* ordered Cs0.25K0.75HgSb in P2/m, monoclinic, uniaxial ε_[100] = +4.5%, ε⊥ = 0: PBE uniaxial stress, positive in tension 2.200 GPa
* rock-salt SrTe in Fm-3m, -3.6% biaxial strain in the (111) plane: PBEsol lattice constant a 6.525 Å, density 5.163 g/cm³, mean distance to the nearest neighbour 3.262 Å, shortest distance from Te to its first shell of neighbours 3.262 Å, longest distance from Te to its first shell of neighbours 3.262 Å, strain normal to the (111) plane 3.311 % [measured: unstrained SrTe (Fm-3m): a = 6.659 Å (powder, X-ray diffraction); unstrained SrTe (rock-salt, Fm-3m): density = 4.83 g/cm³]
* InGa4AlP6 in R3, rhombohedral, (0001) biaxial strain, ε = -2%: r2SCAN+D3(BJ) computed smallest direct gap 2.027 eV
* Cd6S3Se2Te in Cm, monoclinic, uniaxial ε_[100] = +1%, ε⊥ = 0: HSE06@PBE computed smallest direct gap 1.171 eV
* MnCo3 in Pm-3m, cubic: PET-OMat-S (machine-learned potential) longitudinal speed of sound in a polycrystal 5.720 km/s, transverse speed of sound in a polycrystal 3.937 km/s, elastic Debye temperature 585.8 K
* GeGa2Te4 in R-3m: LDA volume 25.9 Å³ per atom
* V3S4 in C2/m, monoclinic, spin-unpolarized: PBEsol (remark: doubtful: it includes the strain energy of another functional's geometry) energy relative to the ferromagnetic start 21.71 meV per V atom
* CdZnO2 in Pmc21, +2% uniaxial strain along [001]: LDA energy relative to the unstrained cell 1.580 meV/atom, uniaxial stress, positive in tension 1.978 GPa
* alpha-SnSe in Pnma: rev-vdW-DF2 (remark: doubtful: the k-points may have missed a band edge, or a crossing of bands) computed smallest direct gap 0.859 eV [measured: smallest direct gap = 1.2 eV (orthorhombic, 300 K)]
* Ba3ZrTi2O9 in Pmm2, -1% uniaxial strain along [001]: MACE-MPA-0 (machine-learned potential) energy relative to the unstrained cell 0.553 meV/atom, uniaxial stress, positive in tension -1.270 GPa
* HgS in P6_3mc, hexagonal, uniaxial ε_[11-20] = +2%, ε⊥ = 0: Stillinger-Weber (force field) energy relative to the unstrained cell 3.163 meV/atom, uniaxial stress, positive in tension 1.992 GPa
* Co3NiSi8 in Pm-3m, cubic, +2% [110] uniaxial strain: GFN1-xTB (tight binding) energy relative to the unstrained cell 1.702 meV/atom, uniaxial stress, positive in tension 2.119 GPa
* ordered LiTa0.5Nb0.5O3 in R-3, rhombohedral, -1.5% [11-20] uniaxial strain: HSE06@PBE computed band gap 4.74 eV
* CsGaVO4 in Imm2, orthorhombic: PBE+U largest spin moment on one atom 0.940 μB
* HfIr3Rh3As4 in Amm2, orthorhombic, (100) biaxial strain, ε = -2%: MACE-MPA-0 (machine-learned potential) volume 15.7 Å³ per atom
* CdZnSi2O6 in R3, +3% uniaxial strain along [1-100], other dimensions held: PBEsol mean distance to the nearest neighbour 1.848 Å, shortest distance from Zn to its first shell of neighbours 1.944 Å, longest distance from Zn to its first shell of neighbours 1.965 Å